DFT results

- EuC2 (I4/mmm), +3% biaxial strain in the (001) plane: PET-OMat-S (machine-learned potential) atomic volume 17.6 Å3/atom; vs expt.: unstrained EuC2 (C2/c): volume 18.70 Å³/atom (298 K, diffraction)
- Li2SiS3 (Cmc21, orthorhombic): r2SCAN+D3(BJ) atomic volume 19.1 Å3/atom
- Ti4SnC2Se (P-6m2): optB86b-vdW atomic volume 14.1 Å3/atom
- WMoPtAl9 (P312, trigonal): MS0 atomic volume 15.1 Å3/atom